r2SCAN run on LiKSeO4 (#44), atomic ordering with F-43m symmetry finished: computed band-gap energy = 4.69 eV
revM11 run on C2H6Cl5SeTa (#36), 2 GPa finished: computed band-gap energy = 8.50 eV
r2SCAN run on Al2Mg3P4 (#15), 1.5 GPa finished: computed band-gap energy = 1.65 eV
rMS-RPBEl run on RhW5 (#123) finished: computed band-gap energy = 0.00 eV
rev-vdW-DF2 run on beta-gallium(II) sulfide, [11-20] axis strained uniaxially by -1.5% finished: computed band-gap energy = 1.52 eV; vs experiment: unstrained GaS (P63/mmc): band gap = 2.5 eV
evGW0@r2SCAN run on SrGa2O4 (strontium gallate) (#62) finished: computed band-gap energy = 5.05 eV; vs experiment: SrGa2O4 (phase not stated): optical gap = 4.7 eV (optical absorption)
SCAN0 run on CrCuSrS3 (#63), up-up-down magnetic order finished: computed band-gap energy = 2.26 eV
PBEsol run on IrGe (#62), under +1.8% shear between [100] and [001] finished: computed band-gap energy = 0.00 eV; vs experiment: unstrained IrGe (Pnma): band gap = 0 eV (a metal, no gap)